- SnGeO4 in P21/c: PBEsol0 computed band gap 2.76 eV
- L12 Fe3Ga in Pm-3m: r2SCAN+rVV10 density of states within about 0.2 eV of the Fermi level 0.348 states/eV per atom, mean Fermi velocity 3.681 10⁵ m/s, spin polarisation near the Fermi level -50.61 %, largest spin moment on one atom 2.560 μB [observed: Fe3Ga (Fm-3m): ordered moment 1.7 μB (for Fe)]
- zinc blende AlAs in No. 216: r2SCAN volume 22.9 Å³/atom [observed: volume 22.67 Å³/atom (diffraction)]
- CaF2-type CoSi2, point defect Zn_Co, 1/8 substitution: PBE lattice constant a 5.404 Å, mean distance from the doped site to its 8 nearest neighbours 2.472 Å, change in volume per atom 2.620 %
- InSe in No. 160, atomically thin sheet, 1-layer-thick film: HSE06@PBE computed band gap 2.38 eV [observed: InSe (R3m): band gap 1.62 eV (nanostructure, 4 layers, 300 K, Photoluminescence)]
- Sr4Li4AlSn3 in No. 156: LAK density of states within about 0.4 eV of the Fermi level 0.243 states/eV per atom
- (11-20) Pb3C2Ge surface in No. 156, 6.0 Å thin film: PET-OMat-S (machine-learned potential) surface energy -0.22 J/m2
- MnBiSbTe4, point defect Si_Sb in a sheet, 1/4 substitution: PBEsol lattice constant a 4.179 Å, height between the outermost atoms 10.72 Å, mean distance from the doped site to its 6 nearest neighbours 2.891 Å, change in area per atom -2.128 %
- Na2S in Pnma, (001) surface, 12.5 Å film: PBE computed band gap 1.94 eV
- (010) Au2Ag surface in No. 71, 10.2 Å thin film: LDA (remark: doubtful: it includes the strain energy of another functional's geometry) surface energy 1.36 J/m2
- ZrSeTe in No. 156, atomically thin sheet, 3-layer: PBE+D3(BJ) density of states within about 0.2 eV of the Fermi level 0.253 states/eV per atom
- (11-20) WC-type MoN surface in No. 187, 8.6 Å thin film: PBEsol (remark: doubtful: it includes the strain energy of another functional's geometry) surface energy 2.23 J/m2